PBE run on LiNaNbO2 (space group Cm, #8) finished: computed bandgap = 0.00 eV
PBEsol run on Fe2O9Se3 (space group P6_3/m, #176) (remark: not the ground state) finished: computed bandgap = 0.38 eV
LDA (VWN) run on SiS2-type beryllium bromide, ε_[001] = -1.2%, uniaxial finished: computed bandgap = 4.97 eV
PBE run on Zn4Sn2SiGeN8 (space group P1), -2% biaxial strain in the (001) plane finished: computed bandgap = 1.26 eV
HSE06 run on ordered Hf0.25Zr0.5Ti0.25O2 (space group Cmm2, #35), (001) biaxial strain, ε = -1.5% finished: computed bandgap = 4.30 eV
PBE0 run on ordered InP0.5As0.5 (space group R3m, #160) finished: computed bandgap = 1.21 eV
PBEsol run on ordered Ta0.25Nb0.75O2 (space group Pmmm, #47), +1.5% biaxial (001) strain at constant perpendicular cell length finished: computed bandgap = 0.00 eV
r2SCAN run on KScTi2O6 (space group P4/mmm) finished: computed bandgap = 1.80 eV
r2SCANh run on ordered Sc0.25Al0.75N (space group Cc, #9) finished: computed bandgap = 4.94 eV
PBE run on In3AlO6 (space group R-3), R3 order with 12% unlike pairs finished: computed bandgap = 1.53 eV
HSE06@PBE run on ordered Mg0.5Zn0.5O (space group R3m, #160), (0001) biaxial strain, ε = +1.6% finished: computed bandgap = 3.41 eV [experiment: Mg0.5Zn0.5O (alloy, P63mc): band gap 4.5 eV (film)]
PBE run on AuGaHf (space group P-6m2, #187), (0001) biaxial strain, ε = +4.5% finished: computed bandgap = 0.00 eV
SCAN run on ordered InGa0.5Al0.5O3 (space group P-6m2, #187), ε_[0001] = +0.8%, uniaxial finished: computed bandgap = 2.07 eV
vdW-DF-C09 run on Ca2O6SnZr (space group Fm-3m, #225) finished: computed bandgap = 3.74 eV
r2SCAN run on InN6Sc4Y (space group Cm, #8) finished: computed bandgap = 0.84 eV
PBE run on AgCoCu (space group P3m1, #156), (0001) biaxial strain, ε = -1.5% finished: computed bandgap = 0.00 eV